| Compound | Space group | System | Theory | Remark | Total magnetic moment per atom [Bohr magnetons per atom] | expt. |
|---|---|---|---|---|---|---|
| hexagonal lanthanum vanadium germanide (LaVGe3) | P6_3/mmc | - | DFT-PBE | - | 0.00 | - |
| V2SbPSe6 | - | sheet | DFT-PBE | - | 0.40 | - |
| LiNiO2 | P4/mmm | +1.5% biaxial strain in the (110) plane, other dimensions held | DFT-PBE | - | 0.08 | - |
| vanadium sulfide (VS2) | - | sheet | HSEsol | - | 0.33 | - |
| orthorhombic potassium zinc vanadium fluoride (KZnVF7) | Cmcm | - | PBE+U | - | 0.10 | - |
| cubic lanthanum iron aluminum oxide (La2FeAlO6) | Fm-3m | at 2.5 GPa | DFT-PBEsol | - | 0.10 | - |
| trigonal intermetallic CoIr2 | P-3m1 | - | DFT (LDA) | - | 0.44 | - |
| tetragonal titanium vanadium oxide (TiVO4) | I-4m2 | started as F222 | WC | - | 0.16 | - |
| monoclinic intermetallic Co3Pd2Ni3 | Pm | +2% biaxial strain in the (001) plane | DFT-PBE | - | 1.03 | - |
| CsVMo2O8 | P-3m1 | at 2 GPa | PW91 | - | 0.17 | - |
| rock-salt NiO | - | - | WC | - | 0.84 | - |
| MgMn2O4 | Fddd | - | SCAN | - | 0.00 | MgMn2O4 (phase not stated): saturation moment per atom = 0.029 μB (4.2 K, approximate) |
| La2MnSi3 | P6/mmm | - | DFT-PBE | - | 0.00 | - |
| orthorhombic intermetallic Ni3Cu3InSn | Pmm2 | - | DFT-r2SCAN | - | 0.09 | - |
| trigonal intermetallic Cu3Co2Ni | P-3m1 | - | DFT-PBEsol | - | 0.58 | - |
| YFeO3 | Pm-3m | on the lattice of YAlO3 | PBE+U | - | 0.81 | - |
| tetragonal intermetallic MnFePtNi5 | P4/mmm | - | DFT-r2SCAN | - | 1.32 | - |
| L10 MnIr | P4/mmm | +2.4% biaxial strain in the (110) plane, other dimensions held | DFT-PBE | - | 0.00 | - |
| orthorhombic tungsten titanium vanadium oxide (W2TiVO8) | Immm | +1.2% biaxial strain in the (001) plane | DFT-r2SCAN | not the ground state | 0.25 | - |
| tetragonal intermetallic MnFePt2 | I-4m2 | -1.5% uniaxial strain along [001] | RPBE | - | 0.13 | - |
| cubic iron silicide (FeSi) | P2_13 | on the lattice of RuSi | SCAN | - | 0.79 | unstrained FeSi (phase not stated): saturation moment per atom = 0.1 μB (5 K, disordered alloy, per Fe atom, magnetisation measurements) |
| trigonal lithium chromium telluride (LiCrTe2) | P-3m1 | - | DFT-PBEsol | - | 0.75 | - |
| HfVO4 | P-4m2 | - | mBJ | - | 0.17 | - |
| C14 Fe2Sc | - | spins ferromagnetic | DFT-PBEsol | - | 0.80 | Fe2Sc (P63/mmc): net moment = 0.967 μB/atom (at 4.2 K, by magnetometry) |